SrYCuCoO$_5$ (P4mm, no. 99) by r²SCAN+rVV10 → V/N 12 Å³/atom
LaAgSn (P6$_3$mc, no. 186) by PBE → ΔE$_f$ -0.7 eV atom⁻¹
Cs4HgBi2 (R-3m) by r²SCAN+rVV10 → ΔE$_f$ -0.5 eV atom⁻¹
CsCrTe2 (R-3m) by PBE → ΔE$_f$ -0.5 eV atom⁻¹
CsLuS$_2$ (R$\bar{3}$m, no. 166) by r²SCAN+rVV10 → ΔE$_f$ -2.1 eV atom⁻¹
NaSnN (P6$_3$mc, no. 186) by PBE → V/N 18 Å³/atom [experiment: volume = 17.44 Å³/atom (220 K, diffraction)]
Ni5Ta2S10 (P2/m) by PBE → V/N 21 Å³/atom
HfTiO4 (P2/c) by PET-OMAD → (∂P/∂T)_V at room temperature (MLIP) 5.51 MPa/K
Sr3(CN2)NCl (P3m1) by r2SCAN → V/N 20 Å³/atom
(ClO$_2$)ClO$_4$ (Cc, no. 9) by r²SCAN+D4 → calculated band gap 2.0 eV
Cs$_2$MgAs$_2$ (Cmcm, no. 63) by HSEsol → magnetic moment per atom 0.0 μB/atom
YMnCo4 (Cmmm) by r2SCAN → density ρ 7.25 g/cm³, atomization energy per atom 4.49 eV atom⁻¹, electronic density of states at the Fermi level N(E$_F$) 0.77 per eV per atom
CrSbS$_8$ (P1, no. 1) by PBE → density ρ 2.19 g/cm³, energy relative to competing phases 32 meV per atom, atomization energy per atom 3.37 eV atom⁻¹
MnFeSe2 (Ibam) by r2SCAN → density ρ 4.69 g/cm³, energy relative to competing phases 66 meV per atom, atomization energy per atom 3.85 eV atom⁻¹
Bi$_2$TaO$_5$F (Pc, no. 7) by r2SCAN → ΔE$_f$ -2.3 eV atom⁻¹
TlRa$_2$PaO$_6$ (P6$_3$mc, no. 186) by HSE06 → calculated direct band gap 3.92 eV